Calculated properties

DFT (r2SCAN) gives Au<sub>3</sub>Ag<sub>2</sub> (I4/mmm) (remark: without LO-TO splitting) a highest optical phonon frequency at Γ of 149 1/cm.
HSEsol gives MgBePH (P3m1) (remark: without LO-TO splitting) a highest optical phonon frequency at Γ of 1540 1/cm.
DFT (r2SCAN) predicts that Ca<sub>3</sub>Mg (Pm-3m) (remark: without LO-TO splitting) has a highest optical phonon frequency at Γ of 193 1/cm.
DFT (PBEsol) gives BaSrCdTeO<sub>6</sub> (Cm) (remark: without LO-TO splitting) a highest optical phonon frequency at Γ of 688 1/cm.
DFT (r2SCAN) gives In<sub>2</sub>GaAsPSb (Cm) ([100]–[010] shear strain: +2.25%) (remark: without LO-TO splitting) a highest optical phonon frequency at Γ of 339 1/cm.
DFT (PBEsol) gives MgY2Ag (Fm-3m) (remark: without LO-TO splitting) a highest optical phonon frequency at Γ of 232 1/cm.
hybrid DFT (HSE06) predicts that Be<sub>2</sub>ZnHgS<sub>4</sub> (P-42m) (remark: without LO-TO splitting) has a highest optical phonon frequency at Γ of 547 1/cm.
PET-OMAD-S (machine-learned potential) predicts that Ga<sub>3</sub>AlAs<sub>2</sub>Bi<sub>2</sub> (Cmm2) (remark: without LO-TO splitting) has a highest optical phonon frequency at Γ of 314 1/cm.
DFT (r2SCAN) gives In<sub>4</sub>PBiSb<sub>2</sub> (R3m) (remark: without LO-TO splitting) a highest optical phonon frequency at Γ of 294 1/cm.
PET-OMat-S (machine-learned potential) predicts that BeOsGe (I4mm) (remark: without LO-TO splitting) has a highest optical phonon frequency at Γ of 456 1/cm.
hybrid DFT (HSE06) predicts that BiSbO4 (I41/a) (remark: without LO-TO splitting) has a highest optical phonon frequency at Γ of 736 1/cm. Measurements on BiSbO4 (C2/c) find a highest zone-centre phonon of 783 cm⁻¹ (powder, Raman).
DFT (r2SCAN) predicts that TiCrNiAl (F-43m) (remark: without LO-TO splitting) has a highest optical phonon frequency at Γ of 321 1/cm.